Calculated properties

| crystal | symmetry | case | theory | remark | result | experiment |
|---|---|---|---|---|---|---|
| SrCuInSe3 | P2_1/m | neutral indium-site vacancy (V_In), 24-atom cell | GGA-PBEsol | - | calculated largest E_g near the Fermi energy 0.649 eV; calculated energy separation between the highest filled and lowest empty states 0.000 eV | - |
| V3SnGe5 | C2 | - | PBEsol+DMFT | - | maximum PM-phase persistent d-shell moment 0.349 Bohr magnetons; largest equal-time local magnetic moment of any d shell 1.950 Bohr magnetons; mass enhancement m*/m 1.339 | - |
| wurtzite copper hydride | - | (11-20) face, 5.7 Å film | LDA | - | IP 4.57 eV | - |
| LSO | P2_1/c | - | r²SCAN+rVV10 | - | formation enthalpy -3.67 eV per atom | - |
| Cs2OsCl4Br2 | I4/mmm | neutral osmium-site vacancy (V_Os), 36-atom cell | optB88-vdW | - | DOS near E_F (about ±0.4 eV) 0.773 states/eV per atom; degree of spin polarisation around E_F 0.01 %; net spin magnetic moment per cell 7.767 Bohr magnetons; maximum spin magnetic moment on a single atom 1.625 Bohr magnetons | - |
| WOF3 | - | 2D slab | GGA-PBEsol | - | electron work function 5.57 eV | - |
| ZrNbFe2As2 | Pmn2_1 | - | HSE03 | - | DOS near E_F (about ±0.4 eV) 0.497 states/eV per atom | - |
| Au2AgZn4 | R-3m | - | r²SCAN | - | DOS near E_F (about ±0.2 eV) 0.265 states/eV per atom | - |
| La2Cu3MnGe4 | P-4m2 | neutral lanthanum-site vacancy (V_La), 30-atom cell, from the pure elements | r²SCAN | - | formation energy 4.74 eV | - |
| RuPd3Si4 | Pm | - | vdW-DF-cx | - | atomic volume 14.4 Å³/atom | - |
| Ti2NbRu6Al3 | P-3m1 | tantalum substituting for niobium (Ta_Nb), 1 in 4 | BEEF-vdW | - | DOS near E_F (about ±0.4 eV) 0.722 states/eV per atom | - |
| PtCu8 | I4/mmm | neutral oxygen interstitial (O_i), 27-atom cell | BEEF-vdW | - | DOS near E_F (about ±0.4 eV) 0.305 states/eV per atom | - |
| wolframite-type MgWO4 | P2/c | Mo substituting for Mg, 1 in 4 | r²SCAN+rVV10 | doubtful: differences from other cells or methods may come from unequal k-meshes, smearings or other settings | maximum spin magnetic moment on a single atom 1.864 Bohr magnetons | - |
| Fe | R-3m | (0001) surface, 3.9 Å film | GGA-PBEsol | - | calculated band gap 0.00 eV | bulk Fe (Im-3m): band gap = 0 eV (a metal, no gap) |
| Ta3W5 | P4/mmm | (110) face, 6.8 Å film | GGA-PBEsol | - | electron work function 4.85 eV | - |
| LaRh2CoGa4 | R-3m | neutral Rh vacancy, 32-atom cell | r²SCAN | - | DOS near E_F (about ±0.4 eV) 0.468 states/eV per atom | - |
| BeHg6Te7 | R3 | neutral beryllium interstitial (Be_i), 28-atom cell, from the pure elements | SevenNet-0 (machine-learned potential) | - | formation energy 0.42 eV | - |
| BaAlSnH | P3m1 | (11-20) face, 4.6 Å film | HISS | - | IP 3.89 eV | - |
| BiSb3As4Se4 | Cm | - | r²SCAN+D3(BJ) | doubtful: the cell and its end members may not have kept one structure | mixing enthalpy with respect to C2/m BiAsSe and C2/m SbAsSe 1.414 meV atom⁻¹ | - |
| BaCuGa2 | Cmcm | - | r²SCAN+D3(BJ)-ATM | - | atomic volume 22.5 Å³/atom | - |
| ordered Cd0.25Zn0.75Se0.5Te0.5 | R3m | - | GGA-PBEsol | - | harmonic average of the effective mass of holes over crystal directions 0.183 mₑ; G_VRH 22.13 GPa; Hill-averaged Young's modulus 58.32 GPa; elastic constant C11 87.32 GPa; elastic constant C12 37.40 GPa | - |
| Fe4Co4PtNi | P4mm | manganese substituting for iron (Mn_Fe) (site 1 of 4), 1 in 16 | GGA-PBEsol | - | DOS near E_F (about ±0.4 eV) 0.817 states/eV per atom; degree of spin polarisation around E_F -45.61 %; net spin magnetic moment per cell 75.55 Bohr magnetons; maximum spin magnetic moment on a single atom 2.972 Bohr magnetons | - |
| scheelite-type cesium pertechnetate | - | (100) face, 9.0 Å film | r²SCAN | - | surface energy 0.22 J/m^2 | - |
| NiAl2O4 | I41/amd | Be substituting for Al, 1 in 8 | HSE06 | - | DOS near E_F (about ±0.4 eV) 0.098 states/eV per atom; degree of spin polarisation around E_F -99.96 %; net spin magnetic moment per cell 9 Bohr magnetons; maximum spin magnetic moment on a single atom 1.883 Bohr magnetons | - |
| Rh7Ni | Fm-3m | - | r²SCAN | - | cell length a 7.552 Å | - |
| Ca5PdAu4 | - | (110)-cut slab, about 8 Å thick, with Ag for the outermost Au | GGA-PBEsol | - | DOS near E_F (about ±0.2 eV) 0.582 states/eV per atom | - |
| TiSi2C3 | P3m1 | (11-20) surface, 4.7 Å film | GGA-PBEsol | - | electron work function 4.53 eV | - |
| ordered AgAl0.5Ga0.5S0.5Se1.5 | P1 | - | mBJ | doubtful | harmonic average of the effective mass of holes over crystal directions 0.788 mₑ | - |
| Cs2NaFeCl6 | I4/mmm | Br substituting for Cl, 1 in 18 | GGA-PBEsol | - | substitution energy E_sub 0.38 eV | - |
| TiRu4Al3 | I4/mmm | - | WC | - | DOS near E_F (about ±0.4 eV) 0.686 states/eV per atom | - |
| LaYAu4 | P4/mmm | - | HSE06 | doubtful: it includes the strain energy of another functional's geometry | formation enthalpy -0.82 eV per atom | - |
| Ti2GeO6 | C2/c | (110) face, 7.7 Å film | HSE06 | - | calculated band gap 5.32 eV | - |